Calculated properties

crystal & space group & measured & method & atomic volume [A^3/atom] \\
\hline
Ba$_{2}$InSe$_{5}$Sm & Cmc2$_{1}$ & volume = 29.67 Å³/atom (153 K, diffraction) & r²SCAN+rVV10 & 30.1 \\